First-principles data

## RuSi2 (Fm-3m)
AM05 results
minimum optical phonon frequency ω_min at the Γ point (imaginary modes negative): 274.2 cm⁻¹

## ordered Hf₀.₅Zr₀.₅S₂ (P2/m)
PBE+D3(BJ) results
remark: doubtful
static dielectric constant ε_0: 34.4

## Fe7Ni (Im-3m), -1.6% biaxial strain in the (111) plane
CHGNet 0.3.0 (machine-learned potential) results
strain energy per atom: 3.905 meV per atom
mean in-plane stress σ_∥ (positive = tensile): -3.421 GPa

## CsSnClI₂ (Pmmm), -0.5% uniaxial strain along [010]
DFT-PBE results
longest Cl–neighbour distance in the first coordination sphere: 2.753 Å

## HfCoGa (P6̄2m), -4.5% biaxial strain in the (10-10) plane
DFT-PBEsol results
c: 3.114 Å
calculated density: 12.20 g/cc
⟨d_NN⟩: 2.443 Å
shortest Hf nearest-neighbour distance: 2.517 Å
longest Hf–neighbour distance in the first coordination sphere: 2.922 Å
out-of-plane strain normal to (101̄0): 4.223 %

## Pd2InGe (Pmn21)
DFT-PBEsol results
mean atomic volume: 17.2 Å3/atom

## ordered InGa₀.₅Al₀.₅O₃ (P6̄m2), at 4 GPa
DFT (LDA) results
mean atomic volume: 10.7 Å3/atom

## CSi₃ (P3m1), -1% biaxial strain in the (0001) plane
Tersoff (force field) results
strain energy per atom: 1.531 meV per atom
mean in-plane stress σ_∥ (positive = tensile): -1.708 GPa

## GaAlN2 (P3m1), +1.5% biaxial strain in the (0001) plane
GW (G0W0 from PBE) results
theoretical smallest direct gap: 3.691 eV

## Si2GeSn (P-4m2), -1.2% biaxial strain in the (001) plane
PET-OMat-S (machine-learned potential) results
mean atomic volume: 24.5 Å3/atom

## TiHf3C3N (R3m)
DFT-PBEsol results
formation enthalpy: -1.25 eV per atom

## Sn2GePb (P-4m2)
PET-MAD-S 1.6 (machine-learned potential) results
bulk modulus: 43 GPa

## Fe₂Co₄TlGa (R3̄m)
PET-OMat-S (machine-learned potential) results
mean atomic volume: 12.8 Å3/atom

## MnVN₂ (R3̄m)
DFT-PBE results
lattice constant a: 2.893 Å
c: 14.45 Å
calculated density: 6.368 g/cc
⟨d_NN⟩: 2.056 Å

## MnP-type chromium monophosphide
DFT (LDA) results
density of states N(E) averaged over approximately E_F ± 0.2 eV: 0.886 states/eV per atom

## ordered Hf₀.₂₅Zr₀.₇₅O₂ (C2/c)
DFT-PBEsol results
lattice constant a: 7.159 Å
b-axis length: 20.68 Å
c: 5.062 Å
calculated density: 7.271 g/cc
⟨d_NN⟩: 2.071 Å
conventional unit cell angle β: 135.0 deg

## Ba₂TiNbO₆ (P4/mmm)
MACE-MPA-0 (machine-learned potential) results
mean atomic volume: 13.8 Å3/atom

## Ba₂SrTi₃O₉ (Cmmm), -3.6% uniaxial strain along [010]
DFT-PBE results
uniaxial stress σ (positive in tension): -10.48 GPa

## Ge2SeTe, sheet, +2% biaxial strain in its plane
LDA (VWN) results
theoretical smallest direct gap: 0.818 eV

## TlGaSeTe (P4/mbm)
AM05 results
remark: doubtful: it includes the strain energy of another functional's geometry
formation enthalpy: -0.43 eV per atom

## Cd3Ga2O6 (R3m)
DFT-PBEsol results
lattice constant a: 3.331 Å
c: 45.44 Å
calculated density: 6.534 g/cc
⟨d_NN⟩: 2.067 Å

## titanium orthosilicate (Cmmm)
WC+SOC results
theoretical smallest direct gap: 1.034 eV

## AlCu2InO4 (P2/m)
DFT-PBE results
formation enthalpy: -1.55 eV per atom

## RbAu₅ (P6/mmm), +5.4% shear strain between [1-100] and [11-20]
DFT-r2SCAN results
density of states N(E) averaged over approximately E_F ± 0.2 eV: 0.202 states/eV per atom
strain energy per atom: 4.994 meV per atom
shear stress τ: 1.363 GPa

## Ta6O13 (C2/m), +2.4% biaxial strain in the (001) plane
DFT-PBE results
longest Ta–neighbour distance in the first coordination sphere: 2.186 Å
out-of-plane strain normal to (001): -1.161 %

## ordered Ga₀.₂₅Al₀.₇₅P₀.₅As₀.₅ (Pm)
DFT-PBEsol results
remark: without LO-TO splitting
ω_max(Γ): 420 cm⁻¹

## BaTiO₂S (Pm), -2.4% uniaxial strain along [010], other dimensions held
DFT-PBE results
remark: doubtful
electron band mass: 1.13 m0

## MnBC (P6̄m2)
DFT-PBE results
mean atomic volume: 8.2 Å3/atom

## K₂CuSb (Cmcm), -1% biaxial strain in the (001) plane
DFT-PBE results
mean atomic volume: 33.1 Å3/atom

## ordered Mo₀.₅W₀.₅S₂ (P6̄m2), +1% biaxial strain in the (0001) plane
DFT (LDA) results
theoretical bandgap: 0.74 eV
experiment: unstrained Mo0.5W0.5S2 (alloy, P63/mmc): band gap = 1.4 eV (photoluminescence at ambient conditions)

## PbZn₃Se₂Te₂ (Cm), +2.4% biaxial strain in the (010) plane, other dimensions held
SevenNet-l3i5+D3(BJ) (machine-learned potential) results
strain energy per atom: 7.781 meV per atom
mean in-plane stress σ_∥ (positive = tensile): 1.764 GPa

## CsICl2 (R-3m)
GW (G0W0 from LDA) results
theoretical smallest direct gap: 4.428 eV